{"compound": "ZrOSe", "space_group": "P4/nmm", "system": "neutral Zr monovacancy (V_{Zr}), 24-atom host supercell", "method": "HSE03", "computed largest spacing between adjacent energy levels near the Fermi level [eV]": 1.654, "computed HOMO-LUMO gap [eV]": 0.000}
{"compound": "GaS", "space_group": "R-3m", "system": "neutral Ga vacancy, under +2.4% of biaxial strain in the (0001) plane, 64-atom cell", "method": "r²SCAN", "computed largest spacing between adjacent energy levels near the Fermi level [eV]": 1.176, "computed HOMO-LUMO gap [eV]": 0.000, "experiment": "GaS (3-layer polytype, R-3m): band gap = 2.55 eV (film, room-temperature photoluminescence)"}
{"compound": "Ga2AlP3", "space_group": "C222", "system": "Cd substituting for Ga (site 1 of 3), 1 in 8", "method": "GGA-PBE", "computed largest spacing between adjacent energy levels near the Fermi level [eV]": 1.305, "computed HOMO-LUMO gap [eV]": 0.000}
{"compound": "TaNb₂BiO₁₀ (tantalum niobium bismuth oxide)", "space_group": "Amm2", "system": "Hf at the Nb position (Hf_{Nb}) (site 1 of 2), 1 out of 4", "method": "LDA", "computed largest spacing between adjacent energy levels near the Fermi level [eV]": 1.151, "computed HOMO-LUMO gap [eV]": 0.027}
{"compound": "Y2ScInN4", "space_group": "R-3m", "method": "LDA (VWN)", "computed largest spacing between adjacent energy levels near the Fermi level [eV]": 0.770, "computed HOMO-LUMO gap [eV]": 0.770}
{"compound": "GaAlAsSb", "space_group": "R3m", "system": "Si at the As position (Si_{As}), ε_biaxial = +0.8%, strain plane (0001) in the ordered-cell basis, doping level 1/7", "method": "GGA-PBE", "computed largest spacing between adjacent energy levels near the Fermi level [eV]": 0.414, "computed HOMO-LUMO gap [eV]": 0.000}
{"compound": "Si", "space_group": "I41/amd", "system": "Ga substituting for Si, under +1% of biaxial strain in the (001) plane, 1 in 54", "method": "GGA-PBE", "computed largest spacing between adjacent energy levels near the Fermi level [eV]": 0.308, "computed HOMO-LUMO gap [eV]": 0.000, "experiment": "undoped Si (cubic, Fd-3m): band gap = 1.12 eV (298 K)"}
{"compound": "gallium telluride", "system": "neutral Ga monovacancy (V_{Ga}) in a sheet, +2.4% in-plane biaxial strain, 36-atom supercell", "method": "HSE06", "computed largest spacing between adjacent energy levels near the Fermi level [eV]": 0.977, "computed HOMO-LUMO gap [eV]": 0.080, "total magnetic moment per cell [μ_B]": 1, "largest local spin magnetic moment μ_spin [μ_B]": 0.171}
{"compound": "InGaAl₂O₆ (indium gallium aluminum oxide)", "space_group": "R3", "system": "N at the O position (N_{O}) (3-fold site), x_N = 8.33%", "method": "HSE06@PBE", "remark": "doubtful", "computed largest spacing between adjacent energy levels near the Fermi level [eV]": 2.275}
{"compound": "Na₂SnWO₆ (sodium tin tungsten oxide)", "space_group": "R3̄", "system": "Mo at the W position (Mo_{W}), 1 out of 4", "method": "HSE06@PBE", "computed largest spacing between adjacent energy levels near the Fermi level [eV]": 4.357, "computed HOMO-LUMO gap [eV]": 4.357}
{"compound": "bct carbon", "space_group": "I4/mmm", "system": "neutral C self-interstitial (Cᵢ), 32-atom host supercell", "method": "HSE06", "remark": "doubtful", "computed largest spacing between adjacent energy levels near the Fermi level [eV]": 1.498, "experiment": "undoped C (diamond, Fd-3m): band gap = 5.5 eV (300 K)"}
{"compound": "lead metastannate", "space_group": "Cmcm", "system": "neutral Sn monovacancy (V_{Sn}), 30-atom host supercell", "method": "B3LYP", "remark": "doubtful", "computed largest spacing between adjacent energy levels near the Fermi level [eV]": 1.988, "experiment": "undoped PbSnO3 (Fd-3m): band gap = 2.8 eV (powder, UV-vis diffuse reflectance)"}
{"compound": "BiSbSe3", "system": "P substituting for Se (next to 3 Sb) in a sheet, 1 in 21", "method": "GGA-PBEsol", "remark": "doubtful: the moment doesn't fit the electron count, so bands are partly filled on this k-mesh", "computed largest spacing between adjacent energy levels near the Fermi level [eV]": 0.535, "computed HOMO-LUMO gap [eV]": 0.000}
{"compound": "argutite (germania)", "system": "neutral O monovacancy (V_{O}), 24-atom simulation cell, -0.5% equibiaxial strain parallel to (001)", "method": "GGA-PBEsol", "computed largest spacing between adjacent energy levels near the Fermi level [eV]": 1.338, "computed HOMO-LUMO gap [eV]": 1.338, "experiment": "undoped GeO2 (rutile, P42/mnm): optical gap = 5.35 eV (direct-allowed transition)"}
{"compound": "PbSb2O6-type calcium metaantimonate", "space_group": "P3̄1m", "system": "N at the O position (N_{O}), x_N = 2.08%", "method": "HSE06+D4", "computed largest spacing between adjacent energy levels near the Fermi level [eV]": 3.500, "computed HOMO-LUMO gap [eV]": 3.500, "total magnetic moment per cell [μ_B]": 1, "largest local spin magnetic moment μ_spin [μ_B]": 0.711, "experiment": "undoped CaSb2O6 (layered structure, P-31m): band gap = 3.6 eV"}
{"compound": "InAlP₂ (indium aluminum phosphide)", "space_group": "P4̄m2", "system": "Ge at the Al position (Ge_{Al}), 1 out of 8", "method": "WC", "computed largest spacing between adjacent energy levels near the Fermi level [eV]": 0.669, "computed HOMO-LUMO gap [eV]": 0.000, "experiment": "Al0.5In0.5P (alloy, F-43m): smallest direct gap = 2.69 eV (film, 5 K)"}